Calculated properties

When α-NaFeO2-type potassium bismuth sulfide(11-20) surface (8.2 Å slab) is calculated with HSE06@PBE, the computed smallest valence-to-conduction band gap at the same k-point is 2.742 eV. In the lab, bulk KBiS2 (alloy, Fm-3m) shows a band gap of 1.23 eV (diffuse reflectance). We ran WC on rock-salt lithium chloride (Fm-3m) and found that its computed smallest valence-to-conduction band gap at the same k-point is 6.345 eV. In the lab, it shows a band gap of 9.4 eV (NaCl structure). We ran PBEsol+D3 on the (110) surface of CuAlTe2 (I-42d) (10.8 Å film) and found that its computed smallest valence-to-conduction band gap at the same k-point is 1.232 eV. When bulk CuAlTe2 (I-42d) is measured, the band gap is 2.06 eV. We ran WC on a sheet of InSbSTe2 (R3m) (2 layers) and found that its computed smallest valence-to-conduction band gap at the same k-point is 0.723 eV. We ran HSE06@PBE on a 2D sheet of HfO2 (hafnium oxide) (P-3m1) (1 layer thick) and found that its computed smallest valence-to-conduction band gap at the same k-point is 6.969 eV. Experimentally, bulk HfO2 (phase not stated) has a smallest direct gap of 5.9 eV. We ran r2SCAN+rVV10 on ordered MgS0.5Se0.5(1 1 0) surface (P4/mmm) (8.0 Å slab) and found that its computed smallest valence-to-conduction band gap at the same k-point is 2.940 eV. When the (11-20) surface of ZnSnAs2 (zinc tin arsenide) (P3m1) (4.2 Å slab) is calculated with HSEsol, the computed smallest valence-to-conduction band gap at the same k-point is 2.055 eV. Experimentally, bulk ZnSnAs2 (I-42d) has a band gap of 0.7 eV (polycrystal, thermal gap from Arrhenius slope of high-temperature conductivity). When cubic indium nitride(1 1 0) surface (7.1 Å slab) is calculated with hybrid DFT (HSE06), the computed smallest valence-to-conduction band gap at the same k-point is 1.378 eV. Experimentally, bulk InN (zincblende, F-43m) has a band gap of 0.61 eV (direct). When LiGaS2 (lithium thiogallate) (Pmn21) is calculated with HSE06@PBE, the computed smallest valence-to-conduction band gap at the same k-point is 2.637 eV. Measurements on LiGaS2 (Pna21) find a band gap of 4.15 eV. When the (010) surface of SrMgF4 (Cmc21) (22.1 Å film) is calculated with PBE+D3(BJ), the computed smallest valence-to-conduction band gap at the same k-point is 6.313 eV. When MoSTe (Cm) is calculated with HSE06@PBE, the computed smallest valence-to-conduction band gap at the same k-point is 1.715 eV. We ran DFT (LDA) on ordered Si1.5Ge0.5C(1 1 0) surface (C2221) (9.1 Å slab) and found that its computed smallest valence-to-conduction band gap at the same k-point is 0.755 eV.